At the PET-OMat-S (machine-learned potential) level, MoO6Sr2V [P4/mmm] shows a cell volume per atom of 12.7 A^3/atom.

At the SCAN level, In [Pm-3m] shows a cell volume per atom of 27.8 A^3/atom. When In (I4/mmm) is measured, the volume is 25.49 Å³/atom (diffraction).

According to MS2, GeO4Zr [Pmn21] ((100) plane strained biaxially by -1.5%) has a cell volume per atom of 11.0 A^3/atom. Experimentally, unstrained GeO4Zr (I41/a) has a volume of 10.41 Å³/atom (diffraction).

According to PBE, BaN2Na4 [I41/amd] has a cell volume per atom of 22.4 A^3/atom.

At the PBEsol level, HfNbO6Pb2 [P4/mmm] shows a cell volume per atom of 13.5 A^3/atom.

According to PBEsol, BaCd2P2 [P-3m1] has a cell volume per atom of 24.8 A^3/atom.

At the GFN1-xTB (tight binding) level, Pb3Se2Te [P-3m1] ((0001) plane strained biaxially by -0.75%) shows a cell volume per atom of 27.2 A^3/atom.

At the PBE level, ordered InP0.5As0.5 [P-4m2] shows a cell volume per atom of 28.0 A^3/atom.

According to r2SCAN, cubic O3SrZr has a cell volume per atom of 14.2 A^3/atom. As measured, O3SrZr (Pnma) has a volume of 13.79 Å³/atom (diffraction).

According to SevenNet-l3i5 (machine-learned potential), Ga3PdSr [Cmcm] (uniaxial strain ∥ [100]: +2%) (remark: doubtful: it relaxed to a cell whose proportions differ from the given one's by over 8%) has a cell volume per atom of 21.1 A^3/atom.

According to MACE-MPA-0+D3(BJ) (machine-learned potential), cubic O3PbTi [Pm-3m] (at 2.5 GPa) has a cell volume per atom of 12.2 A^3/atom. As measured, O3PbTi (P4mm) at ambient pressure has a volume of 12.62 Å³/atom (298 K, diffraction).

According to PBEsol, HgSb2Si [P4/mmm] has a cell volume per atom of 23.4 A^3/atom.

According to PBE+D3(BJ), ordered In0.5Ga0.5S [P-6m2] ((0001) plane strained biaxially by +0.75%) has a cell volume per atom of 24.1 A^3/atom.

According to PBE+D3(BJ), TaWS4 [P-6m2] (+2% biaxial strain in the (0001) plane) has a cell volume per atom of 18.7 A^3/atom.

At the PBEsol level, InAlO3 [R32] (-0.5% biaxial strain in the (0001) plane) shows a cell volume per atom of 10.5 A^3/atom.

At the PET-OMat-S (machine-learned potential) level, ZrNbF6 [Fm-3m] shows a cell volume per atom of 19.2 A^3/atom.